Calculated properties

- TiCrO2Br2 [No. 25]: vdW-DF-cx+U electronic DOS in a window of about ±0.2 eV centered on the Fermi energy 0.640 states/eV per atom, spin polarization near the Fermi level 100 %, maximum site-projected spin moment 3.190 μ_B
- zinc silicon nitride (ZnSiN2) [No. 160]: PET-OMAD-S (machine-learned potential) C44 74.67 GPa
- VCr2Sn [No. 225]: PBEsol (remark: doubtful) net magnetic moment μ 0.7 μB/atom
- NaLiO [No. 216]: GW (G₀W₀@PBE) calculated energy gap 4.9 eV
- Zr2SbSi3 [No. 12]: PET-OMat-S (machine-learned potential) (remark: without LO-TO splitting) maximum zone-center phonon frequency (no LO-TO splitting) 378 cm⁻¹
- lithium orthoantimonate (Li3SbO4) [No. 139]: PBE harmonic average of the effective mass of holes over crystal directions 1.354 m_0
- Mg3Be3Zn2S8 [No. 12]: HSE06@PBE calculated min. direct gap 2.888 eV
- WCo3 [No. 47], spins alternating (110) planes: PBEsol V/N 11 Å3/atom; vs observed: WCo3 (P63/mmc): volume 11.69 Å³/atom (diffraction)
- Mg2SnGeO6 [No. 146]: rigid-ion Morse (force field) bulk modulus K 165 GPa
- GaAl5P3Sb3 [No. 8], +2% uniaxial strain along [010]: LDA a-axis lattice constant 21.04 angstrom, unit cell dimension b 4.165 angstrom, cell length c 7.056 angstrom, density 3.762 g/cc, mean nearest-neighbor separation 2.434 angstrom, shortest center-to-vertex distance in the P coordination polyhedron 2.356 angstrom
- Sr4In2PN [No. 38]: LDA (remark: doubtful: it includes the strain energy of another functional's geometry) formation energy per atom -0.8 eV/atom
- SrPd [No. 63]: r2SCAN (remark: doubtful) electronic DOS in a window of about ±0.2 eV centered on the Fermi energy 0.231 states/eV per atom
- LaGa2 [No. 191], on the lattice of YGa2: MACE-MPA-0 (machine-learned potential) bulk modulus K 88 GPa
- Cd2HgSeTe2 [P3m1], +0.75% biaxial strain in the (0001) plane: Stillinger-Weber (force field) V/N 32 Å3/atom
- Sr2ZrTiO6 [No. 124]: PW91 (remark: doubtful) harmonic average of the effective mass of holes over crystal directions 2.166 m_0
- YSc2InN4 [I4/mmm]: revPBE calculated energy gap 0.7 eV